First-principles data

crystal  space group  case  theory  remark  result  experiment
BeSiN2  P-6m2  -  PET-MAD-S 1.6 (machine-learned potential)  -  softest optical mode frequency at q = 0 (negative if unstable) -408.0 cm⁻¹  -
ordered W0.5Mo0.5SSe  P3m1, No. 156  -  HSE  -  calculated band gap 1.35 eV  W0.5Mo0.5SSe (alloy, P63/mmc): optical gap = 1.74 eV (nanostructure, UV-Vis absorbance)
hexagonal zinc metatitanate  -  uniaxially strained by +1.6% along [11-20]  GGA-PBE  -  total energy per atom referenced to zero strain 1.473 meV/atom; uniaxial normal stress (compression negative) 2.983 GPa  -
Cs2Al2SO3  R-3m  -  SevenNet-0 (machine-learned potential)  -  V/N 21.0 Å3/atom  -
In6La  P4/nbm, No. 125  -  GGA-PBEsol  -  DOS within ~0.4 eV of EF 0.275 states/eV per atom  -
Zn4S3O  Cm  +2.4% biaxial strain in the (010) plane  PBE+D3(BJ)  -  V/N 17.9 Å3/atom  -
ordered Sn0.8Ge0.2Se2  P-3m1, No. 164  uniaxially strained by +1.2% along [1-100]  MACE-MPA-0+D3(BJ) (machine-learned potential)  -  V/N 25.0 Å3/atom  -
ZnGeO2  P4/nmm, No. 129  constrained to the SnGeO2 lattice  LDA  -  hole conductivity effective mass (directional harmonic mean) 0.993 m_e  -
mercury selenide  P3221, No. 154  -  GW (G0W0 from PBE)  -  calculated band gap 1.82 eV  HgSe (F-43m): band gap = 0.0 eV (zero-gap material)
ordered CuS0.5Se0.5  P3m1, No. 156  -  LDA  -  DOS within ~0.4 eV of EF 0.303 states/eV per atom  -
AlBN2  P-6m2, No. 187  -  LDA  -  V/N 11.9 Å3/atom  -
In3AlP4  R3m  -2% biaxial strain in the (0001) plane  GGA-PBEsol  -  total energy per atom referenced to zero strain 9.259 meV/atom; mean in-plane normal stress in the tension-positive convention -3.123 GPa  -
Mn5Si3-type Zr5Si3  P63/mcm, No. 193  -  vdW-DF-C09  -  calculated band gap 0.00 eV  band gap = 0 eV (a metal, no gap)
rhombohedral LaAlO3  R-3c  -  GGA-PBEsol  doubtful  εs 26.7  static permittivity = 23 (perovskite)
strontium zirconate  Pnma, No. 62  (001) biaxial strain, ε = +0.75%  HSE06@PBE  -  calculated minimum direct energy gap 5.747 eV  -
strontium titanate  Imma, No. 74  (001) biaxial strain, ε = -0.8%  GGA-PBE  -  softest optical mode frequency at q = 0 (negative if unstable) -121.7 cm⁻¹; average high-frequency dielectric constant 6.333; long-wavelength index of refraction (isotropic average) 2.517  unstrained SrTiO3 (Pm-3m): electronic permittivity = 6.1 (from refractive index squared); unstrained SrTiO3 (cubic, Pm-3m): refractive index = 2.41 (mean index)
TiW2NbO8  Cmm2  -  PET-OMat-S (machine-learned potential)  doubtful: it relaxed to a cell whose proportions differ from the given one's by over 8%; without LO-TO splitting  highest optical phonon frequency at Γ 685 cm⁻¹  -
orthorhombic tungsten phosphide  -  (001) biaxial strain, ε = +2.25%  AM05  -  DOS within ~0.2 eV of EF 0.446 states/eV per atom  -
AuInCl4  C2/m  -  PBE+D3  -  V/N 26.6 Å3/atom  -
rhombohedral lithium niobate  R3c, No. 161  uniaxially strained by +0.8% along [0001]  GGA-PBEsol  -  V/N 10.5 Å3/atom  unstrained LiNbO3 (R3c): volume = 10.55 Å³/atom (diffraction)
HgCd2BeSe4  Pm, No. 6  -  revPBE  doubtful  softest optical mode frequency at q = 0 (negative if unstable) -179.7 cm⁻¹  -
ZnMg2O3  P3m1, No. 156  (0001) biaxial strain, ε = -2.4%  HSE06@PBE  -  calculated minimum direct energy gap 3.840 eV  -
SnHfSr2S6  P-3m1, No. 164  -  mBJ  -  calculated band gap 1.56 eV  -
TiZrHfS6  -  2D sheet  GGA-PBE  -  conduction-band effective mass 0.55 m_e  -
InScO3  R3c  -  PBEsol0  -  calculated band gap 5.06 eV  -
ilmenite-type MgGeO3  R-3  -  GGA-PBE  -  conduction-band effective mass 0.33 m_e  -
ScIn2BN4  P3m1  -  GW (G0W0 from PBEsol)  -  calculated minimum direct energy gap 1.270 eV  -
Cr2LiIO6  P-31m, No. 162  -  PBE+U  -  lattice parameter a 5.023 Å; unit cell dimension c 4.978 Å  -
CrCa3SrO6  C2/c, No. 15  -  r²SCAN  -  magnetic moment 0.18 μ_B/atom  -
CsLaS2  R-3m  +1% biaxial strain in the (0001) plane  PET-OMAD-S (machine-learned potential)  -  V/N 31.8 Å3/atom  -
V3Al3N8  P-6, No. 174  -  PET-OMat-S (machine-learned potential)  -  softest optical mode frequency at q = 0 (negative if unstable) 82.58 cm⁻¹  -
orthorhombic silicon disulfide  -  (001) biaxial strain, ε = +2.4%  PBE+D2  -  calculated minimum direct energy gap 3.037 eV  -